First-principles data

GGA-PBEsol gives InAl₂P₃ [Imm2] (external pressure of 3 GPa) (remark: without LO-TO splitting) a top optical phonon of 460 cm-1.
GGA-PBEsol gives PbZn₃Se₃Te [P3m1] (with the lattice vectors of CdZn₃Se₃Te) a lowest optical phonon at the zone centre (negative if imaginary) of -25.53 cm⁻¹.
HSE gives AgBiOSe [P4/nmm] ((110)-plane biaxial strain: +1.5%) a lattice constant a of 4.006 Å, a lattice constant c of 9.655 Å, a density of 8.830 g/cm³, a mean distance to the nearest neighbour of 2.567 Å, a shortest distance from Bi to its first shell of neighbours of 2.345 Å and a longest distance from Bi to its first shell of neighbours of 2.345 Å.
TASK gives Cd₂PbSiPAs₃ [P1] a hole mass (harmonic mean over directions) of 0.134 m_e.
AM05 gives Sr₂BiInS₅ [Cmc2₁] a theoretical band gap of 1.49 eV.
GGA-PBEsol gives MoAs [Cmcm] a volume of 16.1 Å³/atom.
PBEsol0 predicts that CoGa₂Se₄ [I-42m] (remark: doubtful: the step to a band edge, which was taken from another method's bands, may not hold here) has a theoretical band gap of 2.80 eV.
r²SCAN predicts that ZnMoPt6 [P4/mmm] has a density of 18.43 g/cm³, a mean distance to the nearest neighbour of 2.751 Å, a lattice constant a of 3.923 Å, a lattice constant c of 7.799 Å and a mean distance from the Zn site to its 12 nearest neighbours of 2.783 Å.
GGA-PBEsol predicts that Au2GeS3 [Cmc21] has a theoretical band gap of 0.79 eV.
GGA-PBEsol gives MgIn₂PbCl₆ [R3] a static permittivity of 20.3.
AK13 gives Sr₃Sn₂O₇ [Cmmm] a theoretical band gap of 3.09 eV.
BEEF-vdW gives W₂S [P4/nmm] a density of states within about 0.2 eV of the Fermi level of 0.577 states/eV per atom.
EAM (force field) predicts that TaMo₅ [P2/m] (uniaxially strained by -1% along [100]) has a volume of 15.9 Å³/atom.
evGW0@r2SCAN gives Al₂TeSe₄ [I4/m] (uniaxially strained by -3% along [110]) a theoretical band gap of 2.69 eV.
GGA-PBEsol gives BeCd3Se4 [I-42m] a lowest optical phonon at the zone centre (negative if imaginary) of 47.75 cm⁻¹.
When MnAlGe (P4/nmm) at ambient pressure is measured, the band gap is 0 eV (metallic, no gap). DFT-LDA gives Cu2Sb-type MnAlGe [P4/nmm] (at 15 GPa) a theoretical band gap of 0.00 eV.